Crystal  Symmetry  System  Method  Result  measured
PuGe₃  P4/mmm, No. 123  -  DFT (PBEsol)  density 10.56 g/cm³; mean distance to the nearest neighbour 2.944 Å; lattice constant a 4.192 Å; lattice constant c 4.134 Å; mean distance from the Ge site to its 12 nearest neighbours 2.951 Å  PuGe3 (AuCu3 type, Pm-3m): density 10.07 g/cm³ (X-ray)
Nb4Ag  I4/m  -  BEEF-vdW  formation energy 0.20 eV/atom  -
Mo₃S₂Se₄  Cm, No. 8  +2.25% (001) biaxial strain  HSE06+D3(BJ)  computed smallest direct gap 1.898 eV  -
Mg₂Ti₂Ir₂InAl  P-4m2, No. 115  -0.5% (001) biaxial strain  HSE06 hybrid DFT  lattice constant a 4.411 Å; lattice constant c 6.404 Å; density 8.936 g/cm³; mean distance to the nearest neighbour 2.696 Å; shortest distance from Ti to its first shell of neighbours 2.667 Å; longest distance from Ti to its first shell of neighbours 3.202 Å  -
CaLaSe₂  P4/mmm, No. 123  +0.75% (001) biaxial strain  DFT-LDA  volume 26.3 Å³/atom  -
V3NbFe2  P4/mmm  -  DFT (PBEsol)  bulk modulus 209 GPa  -
NiAgPd2In2  P3m1  -1% biaxial strain in the (11-20) plane  HSE06 hybrid DFT  computed band gap 0.00 eV  -
BiS  P-3m1, No. 164  -  DFT-LDA  formation energy -0.32 eV/atom  -
V5S4  I4/m  -1.2% biaxial strain in the (100) plane  r2SCAN meta-GGA  lattice constant c 3.130 Å; density 5.099 g/cm³; mean distance to the nearest neighbour 2.333 Å; shortest distance from V to its first shell of neighbours 2.304 Å; longest distance from V to its first shell of neighbours 2.610 Å; strain normal to the (100) plane 1.022 %  unstrained V5S4 (I4/m): a = 8.988, c = 3.224 Å (diffraction)
chalcopyrite ZnSnAs₂  -  +0.75% (001) biaxial strain  HSE06 hybrid DFT  computed smallest direct gap 0.617 eV; energy relative to the unstrained cell 0.766 meV/atom; mean in-plane stress, positive in tension 0.681 GPa  unstrained ZnSnAs2 (chalcopyrite, I-42d): band gap 0.73 eV (300 K)
Ni₇GeAs₂  I4/mmm, No. 139  -  MS-B86bl  volume 12.3 Å³/atom  -
CuV2O6  P-1  +2% uniaxial strain along [001], other dimensions held  MACE-MPA-0+D3(BJ) (machine-learned potential)  energy relative to the unstrained cell 1.509 meV/atom; uniaxial stress, positive in tension 1.914 GPa  -